HISS gives Sn substituting for Cu in infinite-layer CaCuO2 (8.33% Sn substitution) a density of states N(E) averaged over approximately EF ± 0.4 eV of 0.086 states/eV per atom.

r²SCAN gives a (110) slab of Ti-Au-In compound Ti4AuIn3 (P4/mmm) (10.4-Å-thick slab) a density of states N(E) averaged over approximately EF ± 0.2 eV of 1.077 states/eV per atom.

rVV10 gives Ta substituting for Hf in HfFe4Pt (F-43m) (1 in 4) (remark: doubtful: it includes the strain energy of another functional's geometry) an energy of substitution of 0.5 eV.

SOGGA predicts that a neutral Nb-on-Co antisite defect (site 6 of 6) in Nb-Mo-Co compound Nb3MoCo8 (Cm) (36-atom supercell, elemental reference states) (remark: doubtful: it includes the strain energy of another functional's geometry) has a formation enthalpy of 0.3 eV.

r²SCAN gives the (11-20) surface of WMoSi2C4 (P3m1) (4.6 Å film) a surface energy of 2.1 J/m².

r²SCAN+D3(BJ) predicts that O substituting for S in Ag2In2SSe3 (C2) (1 in 4) has an energy of substitution of -0.5 eV.

SCAN+rVV10 gives Cl substituting for O (2-fold site) in rubidium sodium ruthenium oxide (Rb3NaRu2O8) (P-3m1) (1 out of 24) a calculated largest spacing between adjacent energy levels near the Fermi level of 0.922 eV and a calculated energy gap between occupied and unoccupied states of 0.922 eV.

MACE-MPA-0 (machine-learned potential) gives a neutral Ni-on-Au antisite defect in Ni-Au-Cu-Sn compound Ni3Au2CuSn6 (P-31m) (36-atom supercell, elemental reference states) a formation enthalpy of 0.1 eV.

r²SCAN+D4 gives Cl substituting for I (5-fold site) in cesium lanthanum iodide (Cs3LaI6) (P4_2/m) (1 out of 24) a calculated largest spacing between adjacent energy levels near the Fermi level of 3.752 eV and a calculated energy gap between occupied and unoccupied states of 3.752 eV.

PBEsol gives a neutral Y monovacancy (site 3 of 3) in yttrium scandium indium nitride (Y3Sc2In2N7) (Imm2) (supercell size: 28 atoms) (remark: doubtful: the moment doesn't fit the electron count, so bands are partly filled on this k-mesh) a net spin magnetic moment per cell of 0.764 Bohr magnetons and a highest spin magnetic moment among all atomic sites of 0.122 Bohr magnetons.

r²SCAN predicts that FrKScAgCl6 (F-43m) has a calculated VBM–CBM gap of 3.6 eV.

PET-MAD-S 1.6 (machine-learned potential) predicts that Sc2Ti2CBi2 (I4/mmm) has a B0 of 77 GPa.

LDA gives Cs2TiClBr5 (I4mm) (remark: doubtful) a hole effective mass (harmonic mean over directions) of 1.441 m0.

PBEsol gives a neutral Cr-on-Sc antisite in ScWCr4 (F-43m) (24-atom cell) a density of states N(E) averaged over approximately EF ± 0.4 eV of 0.885 states/eV per atom, a spin polarization near the Fermi level of 12.60 %, a net spin magnetic moment per cell of 3.181 Bohr magnetons and a highest spin magnetic moment among all atomic sites of 2.190 Bohr magnetons.

DD-r²SCANH gives a neutral C monovacancy (site 2 of 2) in K3ReC4N4O2 (P-1) (supercell size: 28 atoms) a calculated largest spacing between adjacent energy levels near the Fermi level of 6.246 eV and a calculated energy gap between occupied and unoccupied states of 6.246 eV.

optB88-vdW gives L12 Pt3In a density of states N(E) averaged over approximately EF ± 0.4 eV of 0.721 states/eV per atom.

r²SCAN-L predicts that Zn substituting for Cu in CuSiO3 (Pmma) (1 out of 8) (remark: not the ground state) has a net spin magnetic moment per cell of 7 Bohr magnetons and a highest spin magnetic moment among all atomic sites of 0.670 Bohr magnetons.

r²SCAN gives a neutral Al monovacancy (site 4 of 4) in CdAl4P4Se (R3m) (40-atom supercell, elemental reference states) a formation enthalpy of 5.3 eV.

r²SCAN predicts that a (10-10) slab of yttrium nickel gallium silicide (Y3NiGa3Si2) (P-62m) (11.8-Å-thick slab) has an average nearest-neighbour interatomic distance of 2.646 Å, a slab thickness between the outermost nuclei of 10.53 Å and a smallest interatomic separation of 2.537 Å.

HSE06 predicts that Rb2TeBr4I2 (I4/m) has a calculated largest spacing between adjacent energy levels near the Fermi level of 2.463 eV and a calculated energy gap between occupied and unoccupied states of 2.463 eV.

DD-RSH-CAM predicts that strontium nitride (SrN6) (Fddd) has a calculated largest spacing between adjacent energy levels near the Fermi level of 6.871 eV and a calculated energy gap between occupied and unoccupied states of 6.871 eV.

PBEsol predicts that a two-dimensional (2D) nanosheet of BiSbTe2Se has an E_vac − E_VBM of 5.3 eV.

r²SCAN gives Ni substituting for Sn in L12 Pt3Sn (Pm-3m) (1 out of 8) (remark: doubtful) a net spin magnetic moment per cell of 2.462 Bohr magnetons.

PBEsol gives rubidium lithium manganese hydride (Rb2LiMnH6) (P-3m1) an isotropic shear modulus μ (Hill approximation) of 10.37 GPa, a Hill-averaged Young's modulus of 25.87 GPa, an elastic stiffness coefficient c11 of 36.70 GPa, an elastic stiffness coefficient c12 of 12.40 GPa, an elastic stiffness coefficient c13 of -1.25 GPa and an elastic stiffness coefficient c33 of 61.23 GPa.

PBEsol+D3 predicts that a neutral Ga monovacancy (next to 3 As and 1 P) in Ga3AlPAs3 (P3m1) (supercell size: 32 atoms) has a highest spin magnetic moment among all atomic sites of 0.447 Bohr magnetons.

AM05 predicts that K3NaNb4O12 (Im-3m) (remark: doubtful: it includes the strain energy of another functional's geometry) has an E_form of -2.6 eV/atom.

HSE03 gives a (100) slab of palladium zinc silicide (Pd6ZnSi) (I4/mmm) (10.1-Å-thick slab) (remark: doubtful: it includes the strain energy of another functional's geometry) a surface energy of 1.3 J/m².

optB86b-vdW predicts that hafnium selenide (Hf3Se2) (I4/mmm) (remark: doubtful: it includes the strain energy of another functional's geometry) has an E_form of -1.0 eV/atom.

optB88-vdW gives NbSnS2Se2 (P-3m1) a density of states N(E) averaged over approximately EF ± 0.4 eV of 0.328 states/eV per atom.

PBEsol predicts that cubic CaGeO3 perovskite (Pm-3m) has an average volume per atom of 10 Å3/atom. In the lab, CaGeO3 (Pnma) shows a volume of 10.32 Å³/atom (diffraction).

r²SCAN predicts that TaNb2Mo2W (C2/m) has an E_form of -0.1 eV/atom.

r²SCAN gives a neutral N vacancy (next to 3 Sc and 1 Sn) in MgSc6SnN8 (P-42m) (32-atom cell) a calculated largest spacing between adjacent energy levels near the Fermi level of 1.392 eV and a calculated energy gap between occupied and unoccupied states of 0.396 eV.